DFT results

When chalcopyrite magnesium silicon arsenide is calculated with r2SCAN, the energy of formation is -0.42 eV per atom.
Experiment gives CuAlSe2 (I-42d) a volume of 21.54 Å³/atom (diffraction). We ran PBEsol on chalcopyrite copper aluminium diselenide in No. 122 and found that its volume is 21.3 Å³ per atom.
When Pt$_{2}$Ag in No. 164 is calculated with r2SCAN, the volume is 15.8 Å³ per atom.
When SrAg2Al in Cmcm is calculated with r2SCAN, the volume is 23.8 Å³ per atom.
We ran HSEsol on η-diiron carbide and found that its calculated band gap is 0.00 eV.
We ran SevenNet-l3i5 (machine-learned potential) on LuScNi$_{2}$Al$_{4}$ in No. 12 (m/n superlattice, m = 2, n = 2) and found that its volume is 16.5 Å³ per atom.
When Cu$_{2}$ScAlO$_{4}$ in No. 166 (m/n superlattice, m = 2, n = 2) is calculated with PBEsol, the calculated band gap is 1.89 eV.
When NaTaO3 (perovskite, Pnma) is measured, the band gap is 4.0 eV (approximate). We ran QSGW on NaTaO$_{3}$ (sodium tantalum oxide) in No. 161 and found that its calculated band gap is 5.45 eV.
When MgP$_{2}$ in No. 98 is calculated with RPA@r²SCAN, the energy of formation is -0.49 eV per atom.
We ran PBEsol+D3 on 4H-tin(IV) sulfide in No. 186 (remark: doubtful: it relaxed to a cell whose proportions differ from the given one's by over 8%) and found that its volume is 21.8 Å³ per atom.
When ZrTiSi in P4/nmm (1 + 1 superlattice) is calculated with LDA, the density of states within about 0.4 eV of the Fermi level is 0.761 states/eV per atom.
When Ag$_{3}$In in No. 139 is calculated with r2SCAN, the density of states within about 0.4 eV of the Fermi level is 0.276 states/eV per atom.